crystal  symmetry  case  functional  remark  result  measured
L12 Ni3Fe  -  -  r²SCAN  -  atomic volume 10.8 Å³/atom  volume = 11.14 Å³/atom (diffraction)
Nb5V2  No. 139  under biaxial strain of -3.6% in the (001) plane, other dimensions fixed  r²SCAN  -  average nearest-neighbor distance ⟨dNN⟩ 2.697 Å; d_min(V–first shell) 2.596 Å; largest V–ligand distance in the first coordination shell 3.242 Å  -
LaYIr2Zn  No. 59  at 3 gigapascals  r²SCAN  -  atomic volume 20.5 Å³/atom  -
HgBeS2  No. 160  -  GGA-PBEsol  -  average electron effective mass 0.14 m_e  -
Au2Cu3NiGa2  No. 38  -  HSE12+SOC  -  atomic volume 13.9 Å³/atom  -
Ta2Se3  No. 11  biaxial ε∥ = -0.75%, (100) plane  AM05  -  density of states within about 0.2 eV of the Fermi energy 0.412 states/eV per atom  -
Mn3FeCo2Ni6  No. 25  constrained to the Mn3FePt2Ni6 lattice  HSE06  -  total magnetic moment per atom 1.90 μB per atom  -
cubic zirconium nitride  -  -  rev-vdW-DF2  -  density of states within about 0.2 eV of the Fermi energy 0.329 states/eV per atom; avg. Fermi velocity vF 10.34 10⁵ m/s; Voigt–Reuss–Hill shear modulus 156.7 GPa; polycrystalline Young's modulus (Hill) 391.9 GPa; elastic stiffness constant C11 564.6 GPa; elastic stiffness constant C12 109.8 GPa  shear modulus = 153 GPa (rock salt, average shear modulus), Young's modulus = 510 GPa (fcc), C11 = 471 GPa (295 K, neutron scattering), C12 = 88 GPa (rock salt)
TaW3Se8  No. 187  biaxial ε∥ = +1.6%, (0001) plane  rev-vdW-DF2  -  density of states within about 0.4 eV of the Fermi energy 0.216 states/eV per atom; E(ε) − E(0) 6.964 meV per atom; average of the two in-plane principal stresses (tension taken as positive) 3.330 GPa  -
CsRb2CdF5  No. 71  biaxial ε∥ = -2.25%, (100) plane  r²SCAN  -  average electron effective mass 0.50 m_e  -
SrSe  Pm-3m  on the lattice of BaSe  GLLB-SC  -  directionally averaged hole effective mass (harmonic mean) 0.508 m_e  -
Pb3ZnSSe3  No. 8  -  MACE-MPA-0 (machine-learned potential)  without LO-TO splitting  highest phonon wavenumber at q = 0 (without LO–TO splitting) 205 cm-1  -
SrCa3Pt2Pd  No. 166  R-3m ordered phase, 25% dissimilar pairs  PET-OMat-S (machine-learned potential)  -  atomic volume 25.7 Å³/atom  -
scheelite strontium tungstate  -  +3% [110] uniaxial strain  HSE06  -  theoretical energy band gap 6.03 eV  -
HfZr2S5Te  No. 1  P1 ordered phase, 67% dissimilar pairs  PET-OMat-S+D3(BJ) (machine-learned potential)  -  atomic volume 23.3 Å³/atom  -
Mn2Ni2Au  No. 127  -  HSE06  doubtful: it includes the strain energy of another functional's geometry  formation energy from the elements -0.12 eV/atom  -
Hf4NbC4  No. 87  -  GGA-PBEsol  -  formation energy from the elements -0.88 eV/atom  -
Ni2MnGa  No. 139  at 15 gigapascals  PBEsol+SOC  -  maximum local spin moment 3.071 μ_B; largest single-atom μ_orb (magnitude) 0.028 μ_B  Ni2MnGa (phase not stated) at ambient pressure: ordered moment = 2.8 μB (for Mn, 100 K, polarised neutron diffraction)
CdSn4Te5  No. 139  -  PET-MAD-S 1.6 (machine-learned potential)  -  formation energy from the elements -0.31 eV/atom  -
RePt5  P-62m  -  r²SCAN  -  density of states within about 0.2 eV of the Fermi energy 1.189 states/eV per atom  -
TiS3 (titanium trisulfide)  No. 11  under +3% shear between [010] and [001]  GLLB-SC  -  average electron effective mass 0.77 m_e  -
Ce2AsCl2I  No. 99  -  GGA-PBEsol  -  atomic volume 24.8 Å³/atom  -
Ir3Co  No. 139  -2% [001] uniaxial strain  GGA-PBEsol  -  density of states within about 0.2 eV of the Fermi energy 1.215 states/eV per atom; avg. Fermi velocity vF 4.196 10⁵ m/s; spin polarization near EF 3.84 %; maximum local spin moment 1.038 μ_B; M_orb for the most magnetic atomic species 0.007 μ_B; E(ε) − E(0) 7.097 meV per atom  -
LaCdIn5  P4/mmm  -  HSE06  -  bulk modulus 47 GPa  -
TaRhPtZn  No. 119  -  PET-OMat-S (machine-learned potential)  -  lowest optical-branch frequency at the BZ center (negative for an imaginary mode) 121.2 cm-1  -
ordered AlP0.625As0.375  No. 6  -  GGA-PBEsol  -  atomic volume 21.4 Å³/atom  -
Mg3Nb2O8  No. 12  -  HSE06  -  formation energy from the elements -2.86 eV/atom  -
MnPd4CuGa2  No. 123  at 6 gigapascals  GGA-PBEsol  -  density of states within about 0.4 eV of the Fermi energy 0.400 states/eV per atom; maximum local spin moment 3.649 μ_B  -
CB4Cl6O  No. 160  under +1.5% shear between [0001] and [11-20]  HSE06+D3  -  theoretical energy band gap 5.40 eV  -
Pt2Ni2AgRu3  No. 1  -  HSE06  -  theoretical energy band gap 0.00 eV  -
In5Ga2As7  No. 160  -  r²SCAN  -  length of lattice vector a 4.234 Å; unit-cell edge length c 72.68 Å; D_calc 5.466 g/cm3; average nearest-neighbor distance ⟨dNN⟩ 2.560 Å  -
Ag3Cu7  C2/m  -  GGA-PBEsol  -  formation energy from the elements 0.09 eV/atom  -